Simulation summary

With r2SCAN, we obtain for villiaumite (FNa) ((111) plane strained biaxially by -2%) a calculated minimum direct energy gap of 7.071 eV. Measurements on unstrained FNa (Fm-3m) find a band gap of 11.5 eV.
With r2SCAN, we obtain for NbTa5 [#10] an electronic density of states near the Fermi level (within about 0.2 eV) of 1.245 states/eV per atom.
With PBE, we obtain for Pb2AlNbO6 [P4/mmm] (+2% biaxial strain in the (001) plane, other dimensions held) a calculated Eg of 0.95 eV.
With PBE, we obtain for Mg3O4Zn [#156] a unit-cell parameter a of 3.277 angstrom, a c-axis lattice parameter of 10.53 angstrom, a calculated density of 3.429 g/cm3, a mean distance to the closest neighbouring atom of 1.992 angstrom and a shortest Zn–X distance (X any atom) of 2.009 angstrom.
With LDA, we obtain for Ge2Sc2Te5 [#164] a calculated minimum direct energy gap of 0.834 eV.
With r2SCAN, we obtain for Mo3N4Zr [#164] (at p = 9 GPa) a volumetric change of -2.598 %.
Calculations on Cd2MnS2Se [P3m1] with SevenNet-l3i5 (machine-learned potential) (remark: not the ground state) yield a bulk modulus K of 53 GPa.
With PBE, we obtain for 2H delafossite CuGaO2 ((0001) in-plane biaxial strain of -1.5%, no out-of-plane cell relaxation) (remark: without LO-TO splitting) a maximum zone-center phonon frequency (no LO-TO splitting) of 737 cm⁻¹. Experiment gives unstrained CuGaO2 (rhombohedral delafossite, R-3m) a highest zone-centre phonon of 729 cm⁻¹ (Raman spectroscopy).
With HSE06@PBE, we obtain for MgOSSr [#160] (at p = 4 GPa) a calculated Eg of 3.44 eV.
Calculations on Al2O8TaV [#3] with PBEsol yield a formation energy from the elements of -2.84 eV per atom.
Calculations on trirutile-type MgO6Ta2 (+3.6% uniaxial deformation along [001], cell otherwise fixed) with PET-MAD-S 1.6 (machine-learned potential) yield an E(ε) − E(0) of 16.44 meV/atom and a stress along the uniaxial loading direction (positive for tension) of 12.53 GPa.
Calculations on berlinite (AlO4P) (+1.5% axial strain in the [11-20] direction) with PBEsol yield an average lateral strain of -0.214 %.